Formula  Symmetry  measured  Functional  Remark  Result
Ga$_{5}$AlP$_{3}$Sb$_{3}$  P3m1  -  PBEsol  -  elastic constant C44 33.08 GPa; Poisson's ratio (Hill average) 0.259; Vickers hardness (empirical estimate) 5.574 GPa; longitudinal speed of sound in a polycrystal 4.881 km/s; transverse speed of sound in a polycrystal 2.783 km/s; elastic Debye temperature 318.3 K
Zn$_{6}$SnO$_{8}$  Fm-3m  -  PBEsol  -  elastic constant C44 75.03 GPa; Poisson's ratio (Hill average) 0.327; longitudinal speed of sound in a polycrystal 5.917 km/s; transverse speed of sound in a polycrystal 2.997 km/s; elastic Debye temperature 454.2 K
LaPt$_{2}$AgSi$_{2}$  P-3m1  -  MACE-MPA-0 (machine-learned potential)  -  elastic constant C44 45.73 GPa; Poisson's ratio (Hill average) 0.341; longitudinal speed of sound in a polycrystal 4.131 km/s; transverse speed of sound in a polycrystal 2.032 km/s; elastic Debye temperature 255.2 K
Al$_{5}$P$_{2}$AsSb$_{2}$  R3m  -  PET-MAD-S 1.6 (machine-learned potential)  -  elastic constant C44 32.93 GPa; Poisson's ratio (Hill average) 0.266; Vickers hardness (empirical estimate) 5.357 GPa; longitudinal speed of sound in a polycrystal 5.632 km/s; transverse speed of sound in a polycrystal 3.181 km/s; elastic Debye temperature 363.2 K
In$_{4}$NPAs$_{2}$  I-4  -  PET-OMAD-S+D3(BJ) (machine-learned potential)  -  elastic constant C44 43.63 GPa; Poisson's ratio (Hill average) 0.316; Vickers hardness (empirical estimate) 4.720 GPa; longitudinal speed of sound in a polycrystal 4.445 km/s; transverse speed of sound in a polycrystal 2.305 km/s; elastic Debye temperature 269.8 K
Ca$_{2}$AgO$_{6}$I  R3  -  MACE-MPA-0+D3(BJ) (machine-learned potential)  -  elastic constant C44 21.20 GPa; Poisson's ratio (Hill average) 0.337; longitudinal speed of sound in a polycrystal 4.463 km/s; transverse speed of sound in a polycrystal 2.213 km/s; elastic Debye temperature 304.4 K
RhPtSi  F-43m  -  LDA  -  elastic constant C44 59.77 GPa; Poisson's ratio (Hill average) 0.340; longitudinal speed of sound in a polycrystal 5.423 km/s; transverse speed of sound in a polycrystal 2.667 km/s; elastic Debye temperature 366.9 K
Ag3ScCl6  R-3  -  PBEsol  -  elastic constant C44 9.02 GPa; highest zone-centre vibration of the computed cell 283.6 cm⁻¹; Poisson's ratio (Hill average) 0.393; longitudinal speed of sound in a polycrystal 3.613 km/s; transverse speed of sound in a polycrystal 1.515 km/s; elastic Debye temperature 180.5 K
Ge$_{5}$SiN$_{8}$  F-43m  -  PBEsol  -  elastic constant C44 235.9 GPa; Poisson's ratio (Hill average) 0.207; Vickers hardness (empirical estimate) 27.25 GPa; longitudinal speed of sound in a polycrystal 8.893 km/s; transverse speed of sound in a polycrystal 5.407 km/s; elastic Debye temperature 834.7 K
Cr$_{8}$Al$_{3}$B  P422  -  MACE-MPA-0 (machine-learned potential)  -  elastic constant C44 104.1 GPa; Poisson's ratio (Hill average) 0.330; longitudinal speed of sound in a polycrystal 6.349 km/s; transverse speed of sound in a polycrystal 3.201 km/s; elastic Debye temperature 463.2 K
Ba$_{2}$CdCu  R3m  -  MACE-MPA-0 (machine-learned potential)  -  elastic constant C44 3.37 GPa; Poisson's ratio (Hill average) 0.277; longitudinal speed of sound in a polycrystal 1.927 km/s; transverse speed of sound in a polycrystal 1.071 km/s; elastic Debye temperature 101.8 K
RbNaMg$_{2}$As$_{2}$  P4mm  -  MACE-MPA-0 (machine-learned potential)  -  elastic constant C44 1.86 GPa; Poisson's ratio (Hill average) 0.334; longitudinal speed of sound in a polycrystal 3.249 km/s; transverse speed of sound in a polycrystal 1.622 km/s; elastic Debye temperature 177.9 K
MgSc$_{2}$SnO$_{6}$  R3  -  rigid-ion Morse (force field)  -  elastic constant C44 88.85 GPa; Poisson's ratio (Hill average) 0.289; longitudinal speed of sound in a polycrystal 7.919 km/s; transverse speed of sound in a polycrystal 4.310 km/s; elastic Debye temperature 632.5 K
Cs2H2S  I4/mmm  -  PET-OMAD-S (machine-learned potential)  -  elastic constant C44 7.51 GPa; Poisson's ratio (Hill average) 0.184; longitudinal speed of sound in a polycrystal 3.076 km/s; transverse speed of sound in a polycrystal 1.914 km/s; elastic Debye temperature 213.4 K
FePd3  I4/mmm  -  SevenNet-l3i5 (machine-learned potential)  -  elastic constant C44 87.31 GPa; Poisson's ratio (Hill average) 0.373; longitudinal speed of sound in a polycrystal 4.697 km/s; transverse speed of sound in a polycrystal 2.115 km/s; elastic Debye temperature 289.9 K
B$_{2}$Al$_{4}$AsSb$_{5}$  P3m1  -  PET-OMat-S (machine-learned potential)  -  elastic constant C44 30.38 GPa; Poisson's ratio (Hill average) 0.263; Vickers hardness (empirical estimate) 5.024 GPa; longitudinal speed of sound in a polycrystal 4.809 km/s; transverse speed of sound in a polycrystal 2.726 km/s; elastic Debye temperature 308.1 K
Al5P2As2Sb  R3m  -  PET-MAD-S 1.6 (machine-learned potential)  -  elastic constant C44 35.16 GPa; Poisson's ratio (Hill average) 0.260; Vickers hardness (empirical estimate) 5.793 GPa; longitudinal speed of sound in a polycrystal 5.931 km/s; transverse speed of sound in a polycrystal 3.378 km/s; elastic Debye temperature 392.3 K
Hf$_{2}$Ti$_{3}$NbN$_{6}$  P-3m1  -  PET-MAD-S 1.6 (machine-learned potential)  -  elastic constant C44 182.2 GPa; Poisson's ratio (Hill average) 0.264; longitudinal speed of sound in a polycrystal 6.911 km/s; transverse speed of sound in a polycrystal 3.916 km/s; elastic Debye temperature 592.8 K
Ca$_{4}$AuCu  I422  -  PET-MAD-S 1.6 (machine-learned potential)  -  elastic constant C44 12.65 GPa; Poisson's ratio (Hill average) 0.297; longitudinal speed of sound in a polycrystal 3.691 km/s; transverse speed of sound in a polycrystal 1.983 km/s; elastic Debye temperature 214.9 K
HfCo$_{2}$B$_{2}$  I4/mmm  -  MACE-MPA-0 (machine-learned potential)  -  elastic constant C44 179.9 GPa; Poisson's ratio (Hill average) 0.243; longitudinal speed of sound in a polycrystal 6.634 km/s; transverse speed of sound in a polycrystal 3.865 km/s; elastic Debye temperature 592.2 K
LiAlS$_{2}$  I-42d  -  PET-OMAD-S (machine-learned potential)  -  elastic constant C44 32.55 GPa; Poisson's ratio (Hill average) 0.298; longitudinal speed of sound in a polycrystal 5.977 km/s; transverse speed of sound in a polycrystal 3.208 km/s; elastic Debye temperature 396.0 K
TaAlW$_{2}$  Fm-3m  -  PBEsol  -  elastic constant C44 129.4 GPa; Poisson's ratio (Hill average) 0.389
In$_{5}$AlP$_{4}$As$_{2}$  P3m1  -  PBEsol  -  elastic constant C44 24.92 GPa; Poisson's ratio (Hill average) 0.286; Vickers hardness (empirical estimate) 4.432 GPa; longitudinal speed of sound in a polycrystal 4.556 km/s; transverse speed of sound in a polycrystal 2.496 km/s; elastic Debye temperature 280.8 K
TaAuZn$_{2}$  Fm-3m  -  PBEsol  -  elastic constant C44 39.39 GPa; Drude plasma energy (mean over directions) 3.909 eV; resistivity times mean free path, ρλ (mean over directions) 13.98 10⁻¹⁶ Ω m²; Poisson's ratio (Hill average) 0.411; longitudinal speed of sound in a polycrystal 3.824 km/s; transverse speed of sound in a polycrystal 1.489 km/s
wakefieldite (YVO$_{4}$)  -  C44 48.2 GPa (zircon, 300 K, ultrasonic); YVO4 (I41/amd): Poisson's ratio 0.33 (single crystal, Nd-doped)  PBEsol  -  elastic constant C44 45.87 GPa; highest zone-centre vibration of the computed cell 899.4 cm⁻¹; Poisson's ratio (Hill average) 0.337; longitudinal speed of sound in a polycrystal 6.925 km/s; transverse speed of sound in a polycrystal 3.437 km/s; elastic Debye temperature 486.6 K
KTlHfF$_{6}$  P312  -  PET-MAD-S 1.6 (machine-learned potential)  -  elastic constant C44 8.47 GPa; Poisson's ratio (Hill average) 0.330; longitudinal speed of sound in a polycrystal 2.627 km/s; transverse speed of sound in a polycrystal 1.322 km/s; elastic Debye temperature 163.6 K
CoNi$_{2}$  I4/mmm  -  SevenNet-0 (machine-learned potential)  -  elastic constant C44 105.2 GPa; Poisson's ratio (Hill average) 0.338; longitudinal speed of sound in a polycrystal 5.756 km/s; transverse speed of sound in a polycrystal 2.850 km/s; elastic Debye temperature 429.6 K
AgCuSi  F-43m  -  PBEsol  -  elastic constant C44 34.13 GPa; Drude plasma energy (mean over directions) 8.742 eV; resistivity times mean free path, ρλ (mean over directions) 7.179 10⁻¹⁶ Ω m²; Poisson's ratio (Hill average) 0.381; longitudinal speed of sound in a polycrystal 4.720 km/s; transverse speed of sound in a polycrystal 2.072 km/s
BaMgPH  P3m1  -  PET-OMat-S (machine-learned potential)  -  elastic constant C44 33.61 GPa; Poisson's ratio (Hill average) 0.226; longitudinal speed of sound in a polycrystal 4.442 km/s; transverse speed of sound in a polycrystal 2.644 km/s; elastic Debye temperature 313.2 K
Sr2LaTaO6  R-3  -  SevenNet-0 (machine-learned potential)  -  elastic constant C44 36.59 GPa; Poisson's ratio (Hill average) 0.324; longitudinal speed of sound in a polycrystal 5.207 km/s; transverse speed of sound in a polycrystal 2.658 km/s; elastic Debye temperature 355.0 K
MoGeO$_{2}$  R-3m  -  SevenNet-0 (machine-learned potential)  doubtful: it relaxed to a cell whose proportions differ from the given one's by over 8%  elastic constant C44 33.24 GPa; Poisson's ratio (Hill average) 0.294; longitudinal speed of sound in a polycrystal 4.618 km/s; transverse speed of sound in a polycrystal 2.492 km/s; elastic Debye temperature 345.1 K
KCa2InI6  R3  -  PET-MAD-S 1.6 (machine-learned potential)  -  elastic constant C44 8.28 GPa; Poisson's ratio (Hill average) 0.339; longitudinal speed of sound in a polycrystal 2.526 km/s; transverse speed of sound in a polycrystal 1.245 km/s; elastic Debye temperature 118.2 K